DFT results

Formula; Symmetry; Case; Method; Remark; Result; experiment
orthorhombic Mg3Zn2 intermetallic; Immm; (100) face, 6.6 Å thick; HSE03; -; electron work function 3.90 eV; -
trigonal Al3B3N3SbP2; P31m; -; MACE-MPA-0 (machine-learned potential); -; "polycrystalline shear wave velocity 3.866 km s⁻¹; Debye characteristic temperature from elastic data 548.2 K"; -
MAX-phase Mo2GaC; -; substitutional Na impurity at the Mo site (NaMo), 1 out of 16; DFT (r2SCAN); -; average DOS within approximately ±0.4 eV of the Fermi level 0.517 states/eV per atom; -
Hf8CN7; P2/m; neutral N vacancy (site 1 of 5), 32-atom cell; DFT (r2SCAN); -; "average outward displacement of the defect's nearest neighbors 0.034 Å; maximum atomic displacement in the host lattice 0.078 Å"; -
CdZn2STe2; Imm2; (010) surface, 12.8 Å film; PET-OMAD-S (machine-learned potential); -; specific surface energy 0.33 J/m2; -
double perovskite Sr2YTaO6 (010); -; 5.9 Å thick; hybrid DFT (HSE06); -; calculated energy gap 4.35 eV; bulk Sr2YTaO6 (P21/c): optical gap = 4.7 eV (at room temperature, from the onset of optical absorption)
Sc4Ru3Ga; R-3m; (10-10) surface, 5.2 Å film; hybrid DFT (HSE06); doubtful: it includes the strain energy of another functional's geometry; specific surface energy 2.05 J/m2; -
Pd8SnAs2; P-1; (100) surface, 13.4 Å film; DFT (r2SCAN); -; electron work function 4.79 eV; -
tetragonal Fe5Pt2PdNi2 intermetallic; P4/mmm; (110) face, 7.4 Å thick; EV93; -; electron work function 4.16 eV; -
monoclinic Ag2Al intermetallic; P2/m; substitutional Li impurity at the Ag site (LiAg) (next to 10 Ag and 2 Al), 1 out of 16; r2SCAN+SOC; doubtful: it includes the strain energy of another functional's geometry; substitutional energy -0.61 eV; -
NdAgSn; P63mc; -; DFT (r2SCAN); -; cell volume per atom 26.1 Å^3/atom; -
orthorhombic La2MnIr3Si4 (lanthanum manganese iridium silicide); C222; substitutional Al impurity at the Si site (AlSi) (site 3 of 3), 1 out of 12; MACE-MPA-0 (machine-learned potential); -; substitutional energy 0.71 eV; -